Calculated properties

We ran r2SCAN meta-GGA on Ti<sub>2</sub>MnCo<sub>2</sub>Ga (space group R-3m) (remark: the magnetic order is undecided) and found that its highest magnetic moment on any atom is 2.52 Bohr magnetons, its spontaneous magnetization is 0.34 T and its spin polarization ratio at the Fermi energy (absolute value) is 4 %. We ran DFT (PBE) on EuAgAs (space group P6<sub>3</sub>/mmc) and found that its highest magnetic moment on any atom is 6.83 Bohr magnetons, its spontaneous magnetization is 1.14 T, its spin polarization ratio at the Fermi energy (absolute value) is 98 % and its energy change from FM to the most stable non-FM ordering is 11 meV per magnetic atom. In the lab, it shows a saturation moment per atom of 2.217 μB (single crystal, in a saturating field, in the basal plane, 2 K, dc magnetization at 9 T).